Simulation summary

Au4Ag4Sn [I4/mmm], neutral vacancy on the silver sublattice (V_Ag), 27-atom cell, from the pure elements; PET-OMAD-S (machine-learned potential); E_form: 0.67 eV
Sc6Sb3AsSe2 [C2/m], neutral Sc vacancy (site 2 of 2), 36-atom cell, from the pure elements; DFT (PBEsol); E_form: 2.54 eV
MgBiS2Br, slab cut parallel to the (100) plane, about 13 Å thick (on the ordered crystal's own axes); GW (G0W0@PBEsol); theoretical direct band gap: 2.531 eV
La4InGe [P21/m], neutral interstitial lanthanum (La_i), 24-atom cell; HSE06 hybrid DFT; average DOS within approximately ±0.4 eV of the Fermi level: 0.789 states/eV per atom
(0 0 1) FeAsSe surface [P21/c], 10.8 Å film; MACE-MPA-0 (machine-learned potential) (remark: doubtful: the cells may differ in a second way, such as a distortion that only some of them made, so their differences needn't come from the stated change); specific surface energy: 1.00 J/m²
Ta2Mo3 [R-3m]; PET-OMat-S (machine-learned potential); average volume per atom: 16.7 A^3/atom
Ga3P2As [P63mc], cadmium at the gallium position (Cd_Ga) (next to 1 As and 3 P), 1 in 24; DFT-LDA (remark: doubtful); net magnetic moment of the simulation cell (spin only): 0.000 μ_B; maximum spin magnetic moment on a single atom: 0.000 μ_B
(1 1 0) Y5RhAu4 surface [P4/mmm], 10.0 Å film; HSE06 hybrid DFT; theoretical electronic band gap: 0.00 eV
Al6As5N [P31m]; r2SCAN meta-GGA; conduction-band effective mass: 0.17 m_0
(0 0 1) LuVO3 perovskite surface, 5.1 Å film; WC; theoretical electronic band gap: 0.00 eV
Ti2MoNi [P4/mmm], (110) surface, 6.6 Å film; r2SCAN meta-GGA; ⟨dNN⟩: 2.571 Å; film thickness measured between the outermost atomic centers: 4.460 Å; minimum nearest-neighbour distance: 2.475 Å
TaIrCu2Ni2 [Imm2]; SevenNet-l3i5 (machine-learned potential); bulk modulus: 187 GPa
ordered WS1.5Te0.5 [C2/m]; HISS; theoretical electronic band gap: 1.23 eV
(1 0 0) CrB-type manganese monoboride surface, 7.3 Å film; r2SCAN meta-GGA; average DOS within approximately ±0.2 eV of the Fermi level: 0.476 states/eV per atom; spin polarization ratio near the Fermi energy: -29.07 %; maximum spin magnetic moment on a single atom: 3.479 μ_B
W3MoSeTe7 [P3m1], neutral vacancy on the tungsten sublattice (V_W) (site 2 of 3), 36-atom cell; r2SCAN meta-GGA (remark: doubtful); net magnetic moment of the simulation cell (spin only): 0.454 μ_B; maximum spin magnetic moment on a single atom: 0.135 μ_B
In4AlAsSb4 [P1], Mg substituting for In (site 2 of 4), 1 in 12; SOGGA (remark: doubtful); energy of substitution: 0.09 eV
Sc5Hf3N8 [R-3m], chlorine at the nitrogen position (Cl_N) (next to 2 Hf and 4 Sc), 1 in 16; vdW-DF3-opt1; average DOS within approximately ±0.4 eV of the Fermi level: 0.245 states/eV per atom
MgPt3Ga3 [R-3]; PET-OMAD-S (machine-learned potential); elastic stiffness c44: 49.02 GPa; isotropic Poisson ratio (VRH): 0.346; longitudinal wave velocity of the polycrystalline aggregate: 4.115 km/s; isotropic aggregate VS: 1.998 km/s; Debye temperature from elastic wave velocities: 265.0 K
ilmenite-type MgGeO3 [R-3], W substituting for Mg, 1 in 8; HSE06 hybrid DFT (remark: doubtful: the moment doesn't fit the electron count, so bands are partly filled on this k-mesh); theoretical widest band gap in the vicinity of the Fermi level: 3.771 eV; theoretical HOMO-LUMO energy gap ΔEHL: 0.000 eV; net magnetic moment of the simulation cell (spin only): 2.25 μ_B; maximum spin magnetic moment on a single atom: 2.063 μ_B; vs measured: undoped MgGeO3 (Pbca): optical gap 5.68 eV (polycrystal, 295 K, diffuse reflectance)
(0 1 0) TaNb2Mo3 surface [Cmm2], 11.4 Å film; HISS; theoretical electronic band gap: 0.00 eV
BaCuSn [C2/m]; r2SCAN meta-GGA; formation energy: -0.47 eV atom⁻¹
(1 1 0) MoCoSi surface [F-43m], 3.9 Å film; DFT-LDA; average DOS within approximately ±0.2 eV of the Fermi level: 1.205 states/eV per atom; maximum spin magnetic moment on a single atom: 0.002 μ_B
D019 WIr3, rhodium at the iridium position (Rh_Ir), 1 in 18; r2SCAN meta-GGA; average DOS within approximately ±0.4 eV of the Fermi level: 0.548 states/eV per atom
InAg8Te6 [P1], far pair; DFT (PBEsol); shortest In–In distance: 4.696 Å
(11-20) V2AlN surface [P63/mmc], 4.3 Å film; DFT (PBEsol); vacuum work function: 3.94 eV
(1 0 0) Pb3SSeTe surface [C2/m], 13.0 Å film; MS-B86bl (remark: doubtful: it includes the strain energy of another functional's geometry); specific surface energy: 0.18 J/m²
VW7 [P4/mmm], neutral hydrogen interstitial (H_i), 32-atom cell; BEEF-vdW; average DOS within approximately ±0.4 eV of the Fermi level: 0.421 states/eV per atom
CaZr3N4 [P63/mmc], titanium at the zirconium position (Ti_Zr) (site 2 of 2), 1 in 18; r2SCAN meta-GGA; energy of substitution: 0.58 eV
Nb2FeB2 [P4/mbm]; PBEsol+SOC; magnetic moment: 0.34 Bohr magnetons per atom
cubic Laves phase HfCo2, nickel at the cobalt position (Ni_Co), 1 in 16; MACE-MPA-0 (machine-learned potential); energy of substitution: -0.26 eV
Sc5HfZn6, (010) film, about 14 Å thick ({110} on the underlying cubic axes), with Y for the outermost Sc; HSE06 hybrid DFT; average DOS within approximately ±0.2 eV of the Fermi level: 0.712 states/eV per atom
Cs2LiMnO4 [Cmc21], iron at the manganese position (Fe_Mn), 1 in 4; DFT (PBEsol); net magnetic moment of the simulation cell (spin only): 9 μ_B; maximum spin magnetic moment on a single atom: 2.003 μ_B